First-principles data

cinnabar-type HgTe, under +1.2% shear between [112̄0] and [0001] | optB88-vdW (remark: without LO-TO splitting) | highest-frequency Γ mode without LO–TO splitting: 157 cm⁻¹ [experiment: HgTe (zinc blende, F-43m): highest zone-centre phonon = 116 cm⁻¹ (film, 1.5 K, resonant Raman scattering)]
orthorhombic TiV₂Ru (Immm, orthorhombic) | r²SCAN | ρ(300 K): 9.7 uOhm cm
trigonal CaScLi₂Ga₂ (P3̄m1, trigonal), +4.5% biaxial strain parallel to (0001) | HSE06 | lowest zone-center optical phonon frequency (negative if imaginary): 59.03 cm⁻¹
ScCdPd4 (F-43m) | MACE-MPA-0 (machine-learned potential) | enthalpy of formation: -0.51 eV atom⁻¹
alpha-VIr (Cmmm) | GGA-PBEsol | B_0: 302 GPa
tetragonal Fe₅NiGa₂ (I4/mmm, tetragonal), -2% biaxial strain parallel to (100) | r²SCAN | cell volume per atom: 11.6 Å^3/atom
tetragonal NaCaAsO₄ (I4̄, tetragonal) | GGA-PBEsol | average electron effective mass: 0.53 m0
orthorhombic Ca₂MgPAs (Cmc2₁, orthorhombic) | r²SCAN | average electron effective mass: 0.38 m0
CsAuO2 (C2/m) | HSE06 | enthalpy of formation: -0.62 eV atom⁻¹
tetragonal AgCuAl₂S₄ (I4̄2m, tetragonal) | GGA-PBEsol | Θ_D (elastic): 332.5 K
rhombohedral ordered AlAs₀.₂Sb₀.₈ (R3m, rhombohedral), uniaxial [11̄00] strain of +3%, laterally clamped | GGA-PBEsol | lowest zone-center optical phonon frequency (negative if imaginary): 37.68 cm⁻¹
monoclinic ordered Ni₅Sn₀.₅Si₀.₅ (C2/m, monoclinic) | N12 | net spin moment: 0.00 μ_B/atom
trigonal VMoSi₂C₄ (P3m1, trigonal), P = 4 GPa | r2SCAN+SOC | near-Fermi-level density of states (DOS, window half-width ≈ 0.2 eV): 0.424 states/eV per atom
cubic Sr₆ZrO₈ (Fm3̄m, cubic), P = 8 GPa | HSE06 | calculated electronic band gap: 5.44 eV
orthorhombic ordered BaS₀.₂₅Se₀.₇₅ (Cmmm, orthorhombic), under biaxial strain of +2.4% in the (100) plane, other dimensions fixed | GGA-PBEsol (remark: without LO-TO splitting) | highest-frequency Γ mode without LO–TO splitting: 165 cm⁻¹
fcc Cu, under uniaxial strain of -1% in the [001] direction | GFN1-xTB (tight binding) | cell volume per atom: 14.0 Å^3/atom [experiment: unstrained Cu (Fm-3m): volume = 11.49 Å³/atom (180 K, diffraction)]
orthorhombic BaZnGa (Imm2, orthorhombic) | PET-OMat-S (machine-learned potential) | lowest zone-center optical phonon frequency (negative if imaginary): 47.53 cm⁻¹
orthorhombic CdHg₂Zn₃S₆ (Pmm2, orthorhombic) | GGA-PBEsol (remark: without LO-TO splitting) | highest-frequency Γ mode without LO–TO splitting: 310 cm⁻¹
tetragonal Pb₃Sn₂SeTe₄ (I4mm, tetragonal) | GGA-PBEsol | cell volume per atom: 31.5 Å^3/atom
monoclinic CO₂ (Cc, monoclinic) | GGA-PBEsol | calculated electronic band gap: 7.14 eV
tetragonal AgIn₂SbTe₂ (I4̄m2, tetragonal) | HSE06 | enthalpy of formation: -0.34 eV atom⁻¹
orthorhombic Zr₃InN (Pmmm, orthorhombic) | HSE06 (remark: doubtful: it includes the strain energy of another functional's geometry) | enthalpy of formation: -0.95 eV atom⁻¹
tetragonal KCuCl₂ (I4̄2d, tetragonal) | MS1 | cell volume per atom: 24.9 Å^3/atom
tetragonal TaWGeSi₃ (P4mm, tetragonal), -0.8% biaxial strain parallel to (100) | PET-MAD-S 1.6 (machine-learned potential) | elastic strain energy: 2.209 meV atom⁻¹ | avg. in-plane stress (+ = tension): -3.215 GPa
rhombohedral In₃Al₂PSb₄ (R3m, rhombohedral), +1% biaxial strain parallel to (0001) | GAM | elastic strain energy: 1.607 meV atom⁻¹ | avg. in-plane stress (+ = tension): 0.842 GPa
orthorhombic InGaPSb (Pmm2, orthorhombic), under uniaxial strain of +1.5% in the [100] direction | GGA-PBEsol | elastic strain energy: 1.428 meV atom⁻¹ | uniaxial tensile stress (negative in compression): 1.130 GPa
tetragonal TiMoGe (P4/nmm, tetragonal) | LDA (remark: doubtful: it includes the strain energy of another functional's geometry) | enthalpy of formation: -0.25 eV atom⁻¹
monoclinic MgAg₂Al₂ (C2/m, monoclinic) | PET-MAD-S 1.6 (machine-learned potential) (remark: without LO-TO splitting) | highest-frequency Γ mode without LO–TO splitting: 345 cm⁻¹
trigonal MgIr₂Sn₂ (P3̄m1, trigonal), +0.75% biaxial strain parallel to (112̄0) | GGA-PBEsol (remark: without LO-TO splitting) | highest-frequency Γ mode without LO–TO splitting: 302 cm⁻¹
tetragonal ordered Hf₀.₅Ti₀.₅Au (P4mm, tetragonal) | TPSS | near-Fermi-level density of states (DOS, window half-width ≈ 0.2 eV): 0.516 states/eV per atom | ⟨v_F⟩: 4.366 10⁵ m/s
rhombohedral CsTlPb₂Cl₆ (R3, rhombohedral) | PET-MAD-S 1.6 (machine-learned potential) (remark: without LO-TO splitting) | highest-frequency Γ mode without LO–TO splitting: 253 cm⁻¹
sphalerite (ZnS), under biaxial strain of +2% in the (110) plane, other dimensions fixed | r²SCAN | calculated minimum vertical band gap: 2.465 eV [experiment: unstrained ZnS (β, F-43m): band gap = 3.6 eV (0 K)]